Computed values

compound & symmetry & system & lab value & functional & remark & result \\
\hline
CoNi2Si6 & Immm & -1.5% biaxial strain in the (001) plane, other dimensions held & - & PBEsol & - & density of states within about 0.2 eV of the Fermi level 0.126 states/eV per atom \\
KN$_2$O$_8$Sb & R$\bar{3}$ & - & - & PBE & - & lowest optical phonon at the zone centre (negative if imaginary) 44.18 cm⁻¹ \\
rubidium silver selenide RbAgSe & F$\bar{4}$3m & - & - & SevenNet-l3i5 (machine-learned potential) & - & volume 31.8 Å³ per atom \\
ordered GeS$_{0.5}$Se$_{0.5}$ & - & 2D slab & - & PBEsol & - & electron affinity 3.60 eV \\
cadmium indium vanadium oxide Cd$_2$InVO$_6$ & C2/m & -2% [001] uniaxial strain & - & PBEsol & - & lattice constant a 9.348 Å; lattice constant b 5.610 Å; lattice constant c 5.297 Å; density 6.978 g/cm³; mean distance to the nearest neighbour 1.958 Å; shortest distance from In to its first shell of neighbours 2.122 Å \\
LaFeAl2O6 & P4/mmm & - & - & SevenNet-0 (machine-learned potential) & not the ground state & elastic constant C11 328.6 GPa; elastic constant C12 182.8 GPa; elastic constant C13 154.2 GPa; elastic constant C33 319.3 GPa; elastic constant C44 -74.02 GPa \\
intermetallic Al$_3$Ag & Pm$\bar{3}$m & with the lattice vectors of Pt$_3$Ag & - & PBEsol & - & elastic constant C44 25.86 GPa; Poisson's ratio (Hill average) 0.371; longitudinal speed of sound in a polycrystal 5.820 km/s; transverse speed of sound in a polycrystal 2.633 km/s; elastic Debye temperature 356.3 K \\
cementite-type PPd$_3$ & - & -1.6% [010] uniaxial strain & - & PET-OMAD-S (machine-learned potential) & - & energy relative to the unstrained cell 1.810 meV/atom; uniaxial stress, positive in tension -2.589 GPa \\
barium aluminum tantalum oxide Ba$_2$AlTaO$_6$ & P4/mmm & (001)-plane biaxial strain: -2% & - & HSE06@PBE & - & calculated band gap 2.79 eV \\
ordered Ta$_{1.5}$Nb$_{1.5}$C$_2$N & Pm & - & - & PBE & - & shortest distance from Nb to its first shell of neighbours 2.073 Å; longest distance from Nb to its first shell of neighbours 2.213 Å \\
M-YTaO4 & C2/c & - & band gap = 5.0 eV (transmittance) & HSE06@PBE & - & calculated smallest direct gap 6.114 eV \\
TiO2-II & Pbcn & - & a = 4.531, b = 5.501, c = 4.906 Å (powder, on the paper's own axes), density = 4350 kg/m³ (α-PbO2 type, theoretical density from unit cell) & PBEsol & - & lattice constant a 4.541 Å; lattice constant b 5.498 Å; lattice constant c 4.886 Å; density 4.349 g/cm³; mean distance to the nearest neighbour 1.871 Å; shortest distance from Ti to its first shell of neighbours 1.871 Å \\
ordered Ge$_{0.25}$Si$_{0.75}$O$_2$ & C2 & - & - & PET-OMat-S (machine-learned potential) & - & volume 15.3 Å³ per atom \\
hexagonal GaP & - & - & GaP (P63mc): band gap = 2.19 eV (nanostructure, film, 10 K, photoluminescence excitation) & HSE03 & - & calculated band gap 2.03 eV \\
Li2PbTiO4 & I-4m2 & - & - & PBE & doubtful & mean electron mass 0.83 electron masses \\
ordered Sn$_{0.5}$Ge$_{0.125}$Si$_{0.375}$ & Pmm2 & (010)-plane biaxial strain: -2.4% & - & HSE06 & doubtful: the step to a band edge, which was taken from another method's bands, may not hold here & calculated smallest direct gap 0.246 eV \\
Ga$_2$NP & P$\bar{4}$m2 & P$\bar{4}$m2-type ordering & - & PBEsol & - & lattice constant a 3.522 Å; lattice constant c 4.953 Å; density 4.983 g/cm³; mean distance to the nearest neighbour 2.099 Å \\
ZrTi2Nb2N5 & Imm2 & - & - & PBE & - & density of states within about 0.2 eV of the Fermi level 0.455 states/eV per atom \\
TaWS3Se & P3m1 & +1% biaxial strain in the (0001) plane & - & PBE+D3(BJ) & - & density of states within about 0.2 eV of the Fermi level 0.422 states/eV per atom; energy relative to the unstrained cell 2.758 meV/atom; mean in-plane stress, positive in tension 2.495 GPa \\
In3GaPSb2As & Pmm2 & -1% uniaxial strain along [001] & - & PBE+D3 & - & volume 30.2 Å³ per atom \\
ordered PtGe$_{0.125}$Si$_{0.875}$ & Pm & with the lattice vectors of Ni$_8$GeSi$_7$ & - & LDA & - & calculated band gap 0.00 eV \\
WRu2Al & Fm-3m & - & - & PBEsol & - & calculated band gap 0.00 eV \\
cubic CsPbF3 & Pm-3m & - & - & r2SCAN+D3(BJ) & - & hole mass (harmonic mean over directions) 0.348 m_e \\
ordered Cs$_{0.5}$Rb$_{0.5}$Cl & P$\bar{3}$m1 & (0001)-plane biaxial strain: +3% & - & MACE-MPA-0 (machine-learned potential) & - & energy relative to the unstrained cell 3.750 meV/atom; mean in-plane stress, positive in tension 0.481 GPa \\
monoclinic BaBiO3 & C2/m & +2% biaxial strain in the (100) plane & unstrained BaBiO3 (C2/m): volume = 16.42 Å³/atom (diffraction) & PBE+D3(BJ) & - & volume 17.7 Å³ per atom \\
gallium bismuth bromide Ga$_2$BiBr & P$\bar{6}$m2 & with the lattice vectors of Ga$_2$BiI & - & rev-vdW-DF2 & - & mean distance to the nearest neighbour 2.735 Å; mean distance from the Br site to its 3 nearest neighbours 2.808 Å \\
GeSe$_2$ & - & 2D slab & - & PBEsol & - & mean distance to the nearest neighbour 2.552 Å; height between the outermost atoms 3.022 Å; lattice constant a 3.562 Å; mean distance from the Ge site to its 6 nearest neighbours 2.552 Å \\
ordered W$_{0.5}$Mo$_{0.5}$SeTe & P$\bar{6}$m2 & (0001)-plane biaxial strain: +1.5% & - & revPBE & doubtful: the gap is so narrow that the bands may be inverted & hole mass (harmonic mean over directions) 0.586 m_e \\
S$_6$SiSnZr & P3m1 & - & - & SCAN & - & density of states within about 0.2 eV of the Fermi level 0.299 states/eV per atom \\
ordered Hf$_{0.5}$Zr$_{0.5}$O$_2$ & Pc & +1.6% [010] uniaxial strain & - & PBEsol & - & longest distance from Hf to its first shell of neighbours 2.248 Å; mean transverse strain -0.416 % \\
SnSi4Ge5 & Cm & +2.4% uniaxial strain along [001], other dimensions held & - & GFN1-xTB (tight binding) & doubtful & mean electron mass 0.35 electron masses \\
CSi$_6$Sn & R3m & - & - & GFN1-xTB (tight binding) & without LO-TO splitting & top optical phonon 503 cm⁻¹ \\